DFT results

According to r2SCAN, monoclinic Ni$_{4}$Sc$_{3}$Zn$_{2}$ [C2/m] (at the lattice parameters of Sc$_{3}$Pd$_{4}$Zn$_{2}$) has a bulk modulus B of 53 GPa.
According to rev-vdW-DF2, trigonal Pt$_{2}$S$_{2}$Se$_{4}$Zr [P$\bar{3}$m1] has a mean density of states in a window of roughly ±0.2 eV centred on E$_{F}$ of 0.162 states/eV per atom.
According to r2SCAN, orthorhombic Ir$_{2}$Nb$_{3}$Zr$_{3}$ [Pmm2] has a longest Nb bond length in the first coordination shell of 3.231 Å.
According to r2SCAN, monoclinic AgAuK$_{2}$Se$_{2}$ [C2/m] has an average Se-site bond length (2 nearest neighbors) of 2.464 Å.
According to BLYP, Cu2HgSnTe4 [Ama2] has an E$_{form}$ of -0.2 eV/atom.
According to r2SCAN+rVV10, monoclinic PdPtRu$_{6}$Si$_{4}$ [Pm] has a mean density of states in a window of roughly ±0.4 eV centred on E$_{F}$ of 0.689 states/eV per atom.
According to PET-OMat-S (machine-learned potential), FeNiPt2 [P-1] has an atomic volume of 13 A^3/atom.
According to r2SCAN, trigonal C$_{4}$MoNbSi$_{2}$ [P3m1] has an E$_{form}$ of 0.1 eV/atom.
At the HSE06 level, cubic AgNi$_{2}$Pb [Fm$\bar{3}$m] (remark: doubtful: it includes the strain energy of another functional's geometry) shows an E$_{form}$ of 0.1 eV/atom.
At the PBEsol level, cubic NiPt$_{3}$ [Pm$\bar{3}$m] (at the lattice parameters of NiCd$_{3}$) (remark: doubtful) shows a magnetic moment per atom of 0.4 μB per atom.
At the HSE06 level, monoclinic Hg$_{2}$MgS$_{6}$Zn$_{3}$ [Pm] shows a computed minimum direct band gap of 1.873 eV.
In the lab, C5H5BrClN (Pca21) shows a = 14.274, b = 4.44, c = 10.581 Å (297 K, X-ray diffraction, on the paper's own axes). At the r2SCAN+D3(BJ) level, orthorhombic C$_{5}$H$_{5}$BrClN [Pca2$_{1}$] (P = 1 GPa) shows an a-axis length of 14.18 Å, a b lattice parameter of 4.122 Å, a length of lattice vector c of 10.34 Å, a D$_{calc}$ of 2.137 g cm⁻³, a nearest-neighbor distance averaged over all atoms of 1.222 Å and a smallest first-neighbour distance of hydrogen of 1.069 Å.
According to MACE-MPA-0 (machine-learned potential), CsNa2OCl [P4/mbm] has an atomic volume of 26 A^3/atom.
At the DD-PBE0 level, monoclinic C$_{18}$H$_{8}$N$_{4}$O$_{2}$ [C2/m] (-1% uniaxial strain parallel to [100]) shows a computed energy band gap of 3.7 eV.
At the LDA (VWN) level, trigonal AgAl$_{3}$Cu$_{2}$ [P$\bar{3}$m1] shows a mean density of states in a window of roughly ±0.2 eV centred on E$_{F}$ of 0.335 states/eV per atom.
According to PBEsol, orthorhombic Pd$_{2}$YZn [Pmma] has a mean density of states in a window of roughly ±0.2 eV centred on E$_{F}$ of 0.478 states/eV per atom.
At the PBEsol level, rhombohedral Br$_{6}$LiOs [R$\bar{3}$m] (P = 1 GPa) shows an atomic volume of 31 A^3/atom.
At the HSE06+D3(BJ) level, triclinic C$_{9}$H$_{5}$N [P$\bar{1}$] (P = 1 GPa) (remark: doubtful) shows a hole effective mass (harmonic mean over directions) of 4.047 m_e.
According to MACE-MPA-0 (machine-learned potential), CoIr2Pd2 [I4/mmm] has a bulk modulus B of 246 GPa.
At the PBEsol+D3(BJ) level, tetragonal AsOSe [I4/mmm] shows an atomic volume of 16 A^3/atom.
According to PET-OMAD-S+D3(BJ) (machine-learned potential), CaCuAuGeS4 [C2] (remark: without LO-TO splitting) has a highest Γ-point phonon frequency of 409 1/cm.
According to PBEsol, orthorhombic Ga$_{2}$Ni$_{3}$Pd$_{3}$ [Pmmm] has a bulk modulus B of 194 GPa.
According to HSE06, chalcopyrite BCuSe$_{2}$ (P = 6 GPa) has a computed minimum direct band gap of 2.249 eV and a hole effective mass (harmonic mean over directions) of 0.371 m_e.
At the PET-OMat-S (machine-learned potential) level, trigonal Al$_{6}$Eu$_{2}$Ge$_{6}$Y [P$\bar{3}$1m] shows a lowest ω$_{opt}$(Γ) (< 0 if imaginary) of 69.82 1/cm.